crystal	symmetry	case	theory	remark	volume [Å³ per atom]	experiment
diarsenic trioxide (As2O3)	P-3m1	-	AM05	-	11.7	As2O3 (P21/c): volume 16.56 Å³/atom (diffraction)
GeZr2O6	I4/mmm	-	PBE	-	10.7	-
spinel magnesium indate	-	at 15 GPa	PBEsol	-	11.8	-
InGaMgO4	R3m	+1.5% biaxial strain in the (0001) plane	PET-OMat-S (machine-learned potential)	-	12.3	-
Ta3Nb3Ru2C4	P-3m1	-1% uniaxial strain along [1-100]	MACE-MPA-0 (machine-learned potential)	-	13.1	-
hafnium orthosilicate (HfSiO4)	P-3m1	at 2 GPa	PBEsol	-	21.8	HfSiO4 (I41/amd) at ambient pressure: volume 10.73 Å³/atom (diffraction)
GeSi2C2Sn	P3m1	-0.8% uniaxial strain along [11-20]	PBEsol	-	15.3	-
Tl6SiGeF14	Cmmm	+2.4% biaxial strain in the (100) plane	PET-OMat-S (machine-learned potential)	-	18.5	-
InGaAlSb3	Imm2	+2% biaxial strain in the (100) plane	vdW-DF-cx	-	32.5	-
TiSiO4	I41md	at 3 GPa	PBE	-	9.2	-
TeSe3	P4/mmm	+0.8% uniaxial strain along [001]	PET-OMAD-S (machine-learned potential)	-	24.1	-
indium(III) arsenide (InAs)	Immm	-	PET-MAD-S 1.6 (machine-learned potential)	-	23.0	InAs (F-43m): volume 27.79 Å³/atom (diffraction)
L10 PtZn	P4/mmm	-	CHGNet 0.3.0 (machine-learned potential)	doubtful: it relaxed to a cell whose proportions differ from the given one's by over 8%	14.8	volume 14.40 Å³/atom (diffraction)
Zr3Mo2N5	R-3m	-	PBEsol	-	11.0	-
Fe2PtPdNi4	Pmmm	+1% biaxial strain in the (001) plane	PET-OMat-S (machine-learned potential)	-	12.5	-
CdPb3SeTe3	P4/mmm	-	PW91	-	32.9	-
Ga3AlN4	Pm	-	GFN1-xTB (tight binding)	-	12.8	-
Sn4Pb9Si3	P3m1	-	PET-MAD-S 1.6 (machine-learned potential)	-	35.6	-
R-manganese(IV) oxide	-	+1.5% biaxial strain in the (001) plane	SevenNet-l3i5 (machine-learned potential)	-	10.7	unstrained MnO2 (Pnma): volume 9.96 Å³/atom (diffraction)
nickel monosilicide (NiSi)	Fm-3m	-	PBE	-	13.3	NiSi (Pnma): volume 12.15 Å³/atom (diffraction)
LaMn2Si2	I4/mmm	+1.5% biaxial strain in the (001) plane	PBEsol	-	16.8	unstrained LaMn2Si2 (I4/mmm): volume 17.96 Å³/atom (diffraction)
PbCdSe2	R-3m	+3% biaxial strain in the (0001) plane	SevenNet-0 (machine-learned potential)	-	27.5	-
RhRu2Al3	P-3m1	-	PBE	-	13.5	-
MoMnO4	Cmmm	at 5 GPa	PBEsol	-	9.8	MoMnO4 (C2/m) at ambient pressure: volume 14.23 Å³/atom (diffraction)
NaYMn2O6	P-6m2	-	PBE	-	11.4	-
Pt3PdSi2	Amm2	-	MACE-MPA-0 (machine-learned potential)	-	14.8	-
Cu3AgBr4	P-43m	-2% biaxial strain in the (001) plane	CHGNet 0.3.0+D3(BJ) (machine-learned potential)	-	23.7	-
Li4AlGa3O8	P1	-1.2% biaxial strain in the (001) plane	r2SCAN	-	10.4	-
Mg2BePAs	P3m1	-	PBE	-	18.0	-
Ag2CuSn	Pmm2	-	r2SCAN	-	17.3	-
ScYAl2O6	P-3m1	at 5 GPa	LDA	-	10.4	-
wurtzite magnesia	P63mc	at 6 GPa	PW91	-	10.8	MgO (Fm-3m) at ambient pressure: volume 9.35 Å³/atom (300 K, diffraction)